Benchmark for orthorhombic BaSi2 (Pnma)

### Density
| source | value | notes |
|---|---|---|
| LAK | 3.53 g/cm³ | calculated |
| r2SCAN+rVV10 | 3.7 g/cm³ | calculated |
| r2SCAN meta-GGA | 3.63 g/cm³ | calculated |
| HSE06 hybrid DFT | 3.68 g/cm³ | calculated |
| DFT (PBE) | 3.631 g/cm³ | calculated |
| expt. | 3.68 g/cm³ | orthorhombic BaSi2 type |
| expt. | 3.54 g/cm³ | orthorhombic BaSi2 type |

### Band gap
| source | value | notes |
|---|---|---|
| N12 | 0.92 eV | calculated |
| PBEsol+D3 | 0.82 eV | calculated |
| r2SCAN meta-GGA | 1.03 eV | calculated |
| DFT (PBEsol) | 0.63 eV | calculated |
| DFT (PBE) | 0.78 eV | calculated |
| PBEsol0 | 1.96 eV | calculated |
| CAM-B3LYP | 4.16 eV | calculated |
| GW (G0W0@r2SCAN) | 1.43 eV | calculated |
| r2SCAN+D4 | 1.04 eV | calculated |
| DFT-LDA | 0.75 eV | calculated |
| vdW-DF3-opt1 | 0.79 eV | calculated |
| HSE06 with spin-orbit coupling | 1.28 eV | calculated |
| HSE06 hybrid DFT | 1.28 eV | calculated |
| sX-LDA | 1.00 eV | calculated |
| expt. | 1.3 eV | orthorhombic BaSi2 type, 300 K, indirect |
| expt. | 1.24 eV | diffuse reflectance |

### Bulk modulus
| source | value | notes |
|---|---|---|
| r2SCAN meta-GGA | 34 GPa | calculated |
| r2SCAN+rVV10 | 36 GPa | calculated |
| expt. | 27.94 GPa | powder, high-pressure X-ray diffraction |
| expt. | 27.9 GPa | - |

### Longitudinal speed of sound
| source | value | notes |
|---|---|---|
| r2SCAN, from the elastic constants | 4.11 km/s | calculated |
| r2SCAN meta-GGA | 4.11 km/s | calculated |
| expt. | 4.1 km/s | measured sound velocity |

### Lattice thermal conductivity at 300 K
| source | value | notes |
|---|---|---|
| Boltzmann equation in r2SCAN | 1.44 W/(m K) | calculated |
| Slack's formula on r2SCAN's elastic constants | 1.89 W/(m K) | calculated |
| r2SCAN meta-GGA | 1.4 W/(m K) | calculated |
| Boltzmann equation in the hybrid HSE06, by the Boltzmann equation in HSE06 | 1.32 W/(m K) | calculated |
| Boltzmann equation in the hybrid HSE06 | 1.32 W/(m K) | calculated |
| expt. | 1.55 W/(m K) | thermal conductivity, 293 K |

### Debye temperature
| source | value | notes |
|---|---|---|
| r2SCAN, from the elastic constants | 254 K | calculated |
| r2SCAN meta-GGA | 255 K | calculated |
| expt. | 260 K | - |

### Volume
| source | value | notes |
|---|---|---|
| PET-OMat-S+D3(BJ) (machine-learned potential) | 28.22 Å³/atom | calculated |
| PET-OMAD-S+D3(BJ) (machine-learned potential) | 26.27 Å³/atom | calculated |
| DFT (PBEsol) | 27.74 Å³/atom | calculated |
| CHGNet 0.3.0 (machine-learned potential) | 29.54 Å³/atom | calculated |
| LAK | 30.37 Å³/atom | calculated |
| PET-OMAD-S (machine-learned potential) | 27.79 Å³/atom | calculated |
| r2SCAN+rVV10 | 28.94 Å³/atom | calculated |
| B3LYP | 30.95 Å³/atom | calculated |
| r2SCAN+SOC | 29.52 Å³/atom | calculated |
| SG4 | 27.39 Å³/atom | calculated |
| r2SCAN meta-GGA | 29.48 Å³/atom | calculated |
| MACE-MPA-0+D3(BJ) (machine-learned potential) | 27.83 Å³/atom | calculated |
| DFT (PBE) | 29.49 Å³/atom | calculated |
| HSE06 hybrid DFT | 29.1 Å³/atom | calculated |
| expt. | 29.03 Å³/atom | diffraction |

### Formation energy
| source | value | notes |
|---|---|---|
| SevenNet-0 (machine-learned potential) | -0.394 eV/atom | calculated |
| the RPA on formation and cohesion (on r2SCAN's orbitals) | -0.41 eV/atom | calculated |
| DFT (PBEsol) | -0.404 eV/atom | calculated |
| PET-OMAD-S (machine-learned potential) | -0.383 eV/atom | calculated |
| r2SCAN+rVV10 | -0.468 eV/atom | calculated |
| DFT (PBE) | -0.357 eV/atom | calculated |
| LAK | -0.366 eV/atom | calculated |
| HSE06 hybrid DFT | -0.396 eV/atom | calculated |
| r2SCAN meta-GGA | -0.456 eV/atom | calculated |
| expt. | -36.6 kcal/mol, or -0.529 eV/atom | formation enthalpy, 298 K |
| expt. | -140 kJ/mol, or -0.484 eV/atom | formation enthalpy, powder, Knudsen effusion vapour pressures |